Calculated properties

Calculations on PdPtSn2S6 (Cm) with SCAN0 yield a calculated Eg of 2.82 eV. With revPBE0, we obtain for triclinic C28H24N2O4S4 (P-1, triclinic) a calculated Eg of 2.46 eV. With vdW-DF-cx, we obtain for hexagonal MgZn5 (P-62m, hexagonal) a calculated Eg of 0.00 eV. As measured, MgZn5 (phase not stated) has a band gap of 0 eV (metallic, no gap). Calculations on tetragonal CuTlTe2 (I-42d, tetragonal) with LDA yield a calculated Eg of 0.00 eV. As measured, CuTlTe2 (phase not stated) has a band gap of 0.9 eV. With DD-RSH-CAM, we obtain for orthorhombic POI3 (Pmn2_1, orthorhombic) (uniaxial [001] strain of +1%) (remark: doubtful: the differences between the cells may be largely numerical noise or rounding) a calculated Eg of 4.41 eV. Calculations on NiFe (P42/mmc) (started as P42/mmc) with HISS yield a calculated Eg of 0.00 eV. Calculations on α-Ga4GeO8 (C2/m, monoclinic) with PBEsol yield a calculated Eg of 2.25 eV. Calculations on MgZn5S6 (C222) (-1% uniaxial strain along [001]) with HSE06 yield a calculated Eg of 3.52 eV. With PBEsol, we obtain for hexagonal zinc metatitanate (uniaxial [0001] strain of -0.5%) a calculated Eg of 3.03 eV. In experiments on unstrained ZnTiO3 (R-3), the band gap is 3.06 eV. Calculations on orthorhombic ZnAlNO (Pmc2_1, orthorhombic) with DD-PBE0 yield a calculated Eg of 3.85 eV. Calculations on trigonal SrRuTeO6 (P312, trigonal) ((0001) biaxial strain, ε = -2.25%) with HSE06 yield a calculated Eg of 1.85 eV. Calculations on tetragonal BaZrO3 (BZO) (I4/mcm, tetragonal) with HSE06 yield a calculated Eg of 4.73 eV. In experiments on BaZrO3 (cubic perovskite, Pm-3m), the band gap is 5.3 eV. With r²SCAN, we obtain for monoclinic GdY3Al4O12 (Pm, monoclinic) (in the GdY3Sc4O12 lattice) a calculated Eg of 4.54 eV. With HSE06+D3(BJ), we obtain for coronene (C24H12) (at p = 2 GPa) a calculated Eg of 2.82 eV. Measurements on C24H12 (P21/c) find an optical gap of 2.8 eV (film, 100 nm, electron energy-loss spectroscopy). With sX-LDA, we obtain for Sc2H2FBr3 (P3m1) a calculated Eg of 3.77 eV. With PBEsol, we obtain for Zr2NiGeSi (C2/m) (-1.2% biaxial strain in the (001) plane) a calculated Eg of 0.00 eV. With TASK, we obtain for trigonal ReCl6 (rhenium hexachloride) (P-31m, trigonal) ((0001) biaxial strain, ε = -2%) a calculated Eg of 0.00 eV. Calculations on NiHgC6N6 (Fm-3m) (on the lattice of NiZnC6N6) with HSE06 yield a calculated Eg of 4.26 eV. Calculations on rhombohedral antimony(III) telluride (R-3m, rhombohedral) (under +2.4% shear between [11-20] and [1-100]) with optB88-vdW (remark: doubtful: the gap is so narrow that the bands may be crossed or inverted) yield a calculated Eg of 0.10 eV. In experiments on unstrained Sb2Te3 (rhombohedral, R-3m), the band gap is 0.3 eV. Calculations on orthorhombic Fe3Pd (Pmmn, orthorhombic) with HSE06 yield a calculated Eg of 0.00 eV. Calculations on CoIn6 (P4/mmm) (-2% uniaxial strain along [100]) with BEEF-vdW yield a calculated Eg of 0.00 eV. Calculations on Ge3Si (Imm2) with HSE06 yield a calculated Eg of 0.72 eV. Calculations on tetragonal La2CoNiCu2Si4 (P4mm, tetragonal) ((110) biaxial strain, ε = +3%) with rMS-RPBEl yield a calculated Eg of 0.00 eV. Calculations on monoclinic Cs2UO2Cl4 (dicesium uranyl tetrachloride) (C2/m, monoclinic) with HSE06 yield a calculated Eg of 4.23 eV. With HSE06+D3(BJ), we obtain for trigonal ordered HfS1.25Te0.75 (P3m1, trigonal) a calculated Eg of 0.00 eV. With HSE03, we obtain for Ruddlesden-Popper strontium orthotitanate (uniaxial [110] strain of +3%) a calculated Eg of 3.10 eV. In the lab, Sr2TiO4 (I4/mmm) shows an optical gap of 3.46 eV (from a Tauc plot for an indirect gap, at an unstated temperature, by diffuse reflectance, on a powder). Calculations on monoclinic ZrTeS4 (P2/m, monoclinic) with LDA yield a calculated Eg of 0.92 eV. Calculations on monoclinic TaPt2S4Te2 (C2/m, monoclinic) ((001) biaxial strain, ε = +1.5%) with HSE06 yield a calculated Eg of 0.00 eV. Calculations on tetradymite-type Sb2SeTe2 (R-3m) with SCAN+rVV10 yield a calculated Eg of 0.00 eV. Measurements on Sb2SeTe2 (R-3m) find a band gap of 0.34 eV (296 K, optical transmission). With r²SCAN-L, we obtain for GaO (Imm2) a calculated Eg of 1.73 eV. With HSE12, we obtain for RuAl2 (Fddd) (-2% biaxial strain in the (001) plane) a calculated Eg of 0.67 eV. Measurements on unstrained RuAl2 (Fddd) find a band gap of 0.3 eV (polycrystal, 95% dense, Arrhenius fit of resistivity above 500 K). With optB86b-vdW, we obtain for orthorhombic MgHg2Hf3Ti3Ag3 (Cmm2, orthorhombic) (uniaxial [010] strain of +1%) a calculated Eg of 0.00 eV.